{"compound": "DyCoSi", "space_group": "P4/nmm", "method": "PET-OMat-S (machine-learned potential)", "G_VRH [GPa]": 56.57, "Young's modulus E in the Hill approximation [GPa]": 140.4, "single-crystal elastic constant C11 [GPa]": 179.9, "single-crystal elastic constant C12 [GPa]": 48.07, "single-crystal elastic constant C13 [GPa]": 66.08, "single-crystal elastic constant C33 [GPa]": 108.3}
{"compound": "Cu4Hg2SiGeS8", "space_group": "Pm", "system": "-1% uniaxial strain along [100]", "method": "r²SCAN", "atomic volume [Å^3/atom]": 19.5}
{"compound": "orthorhombic lanthanum orthotantalate", "system": "under uniaxial strain of +1% in the [010] direction", "method": "HSE06", "computed E_g^dir [eV]": 5.082}
{"compound": "MnAsSe4", "space_group": "P-1", "method": "LDA", "near-Fermi-level density of states (DOS, window half-width ≈ 0.4 eV) [states/eV per atom]": 0.369, "spin polarisation near the Fermi level [%]": 5.03, "maximum spin magnetic moment on a single atom [Bohr magnetons]": 2.923}
{"compound": "HfW2N2", "space_group": "Immm", "method": "r²SCAN", "ΔE_f [eV atom⁻¹]": -0.61}
{"compound": "cubic perovskite CsHgF3", "space_group": "Pm-3m", "system": "biaxially strained by -1.2% in the (111) plane", "observed": "unstrained CsHgF3 (Pm-3m): volume = 19.09 Å³/atom (diffraction)", "method": "PET-OMat-S (machine-learned potential)", "atomic volume [Å^3/atom]": 20.2}
{"compound": "NbVN2", "space_group": "Pmc21", "method": "PBEsol", "θ_D^el [K]": 874.9}
{"compound": "HgCd3S2Te2", "space_group": "P3m1", "method": "SevenNet-l3i5 (machine-learned potential)", "bulk modulus B_0 [GPa]": 40}
{"compound": "HgZn2TeSe2", "space_group": "Imm2", "method": "PET-OMat-S+D3(BJ) (machine-learned potential)", "atomic volume [Å^3/atom]": 26.6}
{"compound": "Ga5Sn", "space_group": "Cmmm", "method": "PET-OMAD-S (machine-learned potential)", "ΔE_f [eV atom⁻¹]": 0.04}
{"compound": "FrBe2BO3F2", "space_group": "R32", "method": "r²SCAN+D3(BJ)", "low-frequency dielectric constant": 5.0}
{"compound": "Zr3MoRu2Si3", "space_group": "Amm2", "method": "PET-OMat-S (machine-learned potential)", "lowest q = 0 optical phonon frequency ν_opt (minus sign if imaginary) [cm⁻¹]": 127.9}
{"compound": "ordered Cd0.75Zn0.25S", "space_group": "I-42m", "method": "HSE06", "D_calc [g/cm^3]": 4.596, "avg. NN distance r_NN [Å]": 2.432, "unit-cell parameter a [Å]": 5.772, "lattice parameter c [Å]": 11.51, "mean S-site bond distance (CN = 4) [Å]": 2.500}
{"compound": "ScAgF4", "space_group": "P4/mmm", "method": "r²SCAN", "remark": "without LO-TO splitting", "maximum zone-center phonon frequency (no LO-TO splitting) [cm⁻¹]": 465}
{"compound": "Sc3AlN4", "space_group": "Pm-3m", "system": "at 8 GPa", "method": "HSE06", "computed VBM–CBM gap [eV]": 1.38}
{"compound": "CdAu2Al", "space_group": "P4/mmm", "method": "LDA", "atomic volume [Å^3/atom]": 16.7}
{"compound": "TaWMoN3", "space_group": "R3", "method": "PET-OMat-S (machine-learned potential)", "ΔE_f [eV atom⁻¹]": -0.64}
{"compound": "TiTa2Sb", "space_group": "P42/mmc", "method": "HSE06", "lowest q = 0 optical phonon frequency ν_opt (minus sign if imaginary) [cm⁻¹]": 23.94}
{"compound": "MgZn7S6Se2", "space_group": "P3m1", "system": "on the lattice of CdZn7S6Se2", "method": "HSE06", "computed E_g^dir [eV]": 2.663}
{"compound": "SrCa5Ga4As8", "space_group": "C2", "method": "r²SCAN+D3(BJ)", "atomic volume [Å^3/atom]": 24.3}
{"compound": "Cd2Si", "space_group": "Fm-3m", "method": "r²SCAN", "atomic volume [Å^3/atom]": 22.1}
{"compound": "Fe7Ga", "space_group": "I4/mmm", "system": "-1.5% biaxial strain in the (110) plane", "method": "PBEsol", "remark": "without LO-TO splitting", "maximum zone-center phonon frequency (no LO-TO splitting) [cm⁻¹]": 310}
{"compound": "Al4NPAs2", "space_group": "Pm", "method": "PBEsol", "G_VRH [GPa]": 45.11, "Young's modulus E in the Hill approximation [GPa]": 116.0, "Poisson's ratio (Hill)": 0.286, "estimated Vickers hardness (empirical correlation) [GPa]": 6.811, "polycrystalline P-wave velocity [km/s]": 6.647, "isotropic aggregate V_S [km/s]": 3.640}
{"compound": "Co2Fe3", "space_group": "C2/m", "system": "biaxially strained by -1.2% in the (001) plane", "method": "HSE06", "net spin moment [μ_B/atom]": 2.61}